DFT results

monoclinic Ge1 O4 Sn2 Zn1 in Pm; r²SCAN+rVV10; mean interlayer spacing ⟨d⟩ 4.647 Å
cubic Pd in Fm$\bar{3}$m, (111) slab, 4.5 Å thin film; DFT-PBEsol (remark: doubtful); N(E) within ~0.2 eV of E$_F$ 2.433 states/eV per atom
rhombohedral Al2 C1 S1 in R$\bar{3}$m; DFT-PBEsol (remark: doubtful: it includes the strain energy of another functional's geometry); formation energy -0.44 eV atom⁻¹
monoclinic ordered Na$_{0.5}$Li$_{0.5}$TiO$_2$ in C2/m; MACE-MPA-0 (machine-learned potential); modulus of rigidity (Hill average) 66.54 GPa; Young's modulus E in the Hill approximation 171.0 GPa
Sn2PtSSe5 in Cm, sheet, 1 layer; r²SCAN+D3(BJ); computed minimum direct energy gap 1.872 eV
hexagonal-diamond Ge in P6$_3$/mmc, (11$\bar{2}$0) slab, film thickness: 10.0 Å, termination: H; DFT-PBEsol; electron affinity 3.38 eV
hP12-WB$_2$, P dopant on a B site (PB) (site 3 of 3), substitution level 1/32; DFT-r2SCAN; cell length a 3.031 Å; lattice parameter c 14.05 Å; ⟨d$_{NN}$⟩ (dopant site, 3-fold coordination) 1.863 Å; change in cell volume per atom 1.818 %
cubic Cu2 O1 in Pn$\bar{3}$m, (111) slab, 5.0 Å thin film; DFT-PBE; electron affinity 4.49 eV [expt.: Cu2 O1 (cuprite, Pn-3m): electron affinity = 3.1 eV (300 K, approximate value)]
C54 TiGe$_2$; DFT-PBE; volume 16.1 Å3/atom [expt.: volume = 15.97 Å³/atom (diffraction)]
trigonal Hf1 Te2 in P$\bar{3}$m1, 2D form, 2-layer-thick film; RPBE; N(E) within ~0.2 eV of E$_F$ 0.263 states/eV per atom
orthorhombic O2 Si1 in Pna2$_1$, (010) slab, 17.8 Å thin film; DFT (LDA); electron affinity 4.09 eV [expt.: O2 Si1 (phase not stated): electron affinity = 0.9 eV]
hexagonal Mn4 Nb1 Ti1 in P6$_3$mc; DFT (LDA); volume 12.1 Å3/atom